Formula & Space group & Case & Theory & Remark & Result & experiment \\
\hline
CrOCl & - & sheet & PBE+U & - & ionisation energy 6.45 eV & - \\
BaCd2Sb2 (11-20) surface & No. 164 & 7.3 Å slab & PBE+D4 & - & calculated lowest direct band-gap energy E_dir 0.466 eV & - \\
Sn2GeSi & No. 160 & - & r²SCAN & - & density of states within about 0.4 eV of the Fermi energy 0.144 states/eV per atom & - \\
Mg2Zn3O5 & Imm2 & neutral O vacancy (site 2 of 3), 30-atom cell, from the pure elements & PBEsol+D3(BJ) & doubtful: it includes the strain energy of another functional's geometry & defect formation energy 5.05 eV & - \\
YScN2 & No. 12 & carbon substitutional on nitrogen (C_N) (next to 3 Sc and 3 Y), with 8.33% carbon & r²SCAN & - & a-axis length 17.39 Å; lattice constant b 3.346 Å; unit-cell edge length c 5.800 Å; average distance from the dopant site to its 6 nearest neighbors 2.389 Å; relative change in mean atomic volume 1.034 % & - \\
SrCaSn & Pnma & (010) surface, 5.1 Å film & GGA-PBEsol & doubtful & workfunction 2.59 eV & - \\
FeSn2 & I4/mcm & (101) surface, 4.1 Å film & r²SCAN & not the ground state & workfunction 4.31 eV & - \\
H5P3O10 & No. 2 & - & rev-vdW-DF2 & - & electron band mass 0.54 m_0 & - \\
HfZrO4 & Pmmn & (100) surface, 3.6 Å film & PET-OMAD-S (machine-learned potential) & - & surface formation energy 0.99 J m⁻² & - \\
RhCuAl4 & I422 & (100) surface, 6.0 Å film & GGA-PBEsol & - & mean NN distance 2.462 Å; slab thickness d between the centres of the outermost atoms 4.711 Å; separation of the closest pair of atoms 2.438 Å & - \\
boron nitride (BN) & No. 187 & - & rev-vdW-DF2 & - & cell volume per atom 8.8 Å3/atom & BN (F-43m): volume = 5.91 Å³/atom (diffraction) \\
AgIn & P3m1 & (11-20) surface, 9.4 Å film & PET-OMAD-S (machine-learned potential) & - & surface formation energy 0.54 J m⁻² & - \\
HfZrS3Te & - & neutral S-on-Te antisite in a sheet, 36-atom cell, from the pure elements & DFT-LDA & doubtful: it includes the strain energy of another functional's geometry & defect formation energy -1.15 eV & - \\
Hf2TaNbN4 & No. 156 & tungsten substitutional on tantalum (W_Ta), 1/4 substitution & PET-MAD-S 1.6 (machine-learned potential) & - & substitution energy 2.44 eV & - \\
GeSc2Se2Te2 & No. 44 & - & optB88-vdW & - & ΔEf -1.06 eV atom⁻¹ & - \\
In2Ga3As3Sb2 & No. 8 & neutral vacant arsenic site (Va_As) (site 3 of 3), 30 atoms per supercell & WC & doubtful & total spin moment per cell 0.121 Bohr magnetons; largest single-site spin moment (m_max) 0.019 Bohr magnetons & - \\
NiSn & Pnma & (001) surface, 8.7 Å film & DFT-LDA & - & workfunction 4.41 eV & - \\
Ag2Ni3Sn2 (001) surface & No. 12 & 14.9 Å slab & GGA-PBE & - & workfunction 4.00 eV & - \\
Rb2PdC2 & P-3m1 & (11-20) surface, 10.7 Å film & r²SCAN & - & calculated band gap Eg 1.32 eV & Rb2PdC2 (P-3m1): optical gap = 2.77 eV (at the absorption edge's inflection point, at an unstated temperature, by diffuse reflectance, on a powder) \\
InSnO3Br & No. 47 & antimony substitutional on tin (Sb_Sn), 1/4 substitution & GGA-PBE & - & density of states within about 0.4 eV of the Fermi energy 0.076 states/eV per atom & - \\
Zr3CN2 & Immm & - & GGA-PBE & - & mean nearest-neighbour (NN) distance of carbon for a coordination number of 6 2.307 Å & - \\
KLiTaNbO6 & R3 & Ba substituting for K, 1 in 4 & AM05 & doubtful: it includes the strain energy of another functional's geometry & substitution energy -1.98 eV & - \\
Ti3Ta3Al2C4 & P-3m1 & neutral C vacancy (site 1 of 2), 48-atom cell, from the pure elements & GGA-PBEsol & doubtful & defect formation energy 2.67 eV & - \\
gamma-molybdenum monocarbide (11-20) surface & No. 187 & 7.2 Å slab & GGA-PBEsol & - & mean NN distance 2.101 Å; slab thickness d between the centres of the outermost atoms 5.596 Å; separation of the closest pair of atoms 2.022 Å & - \\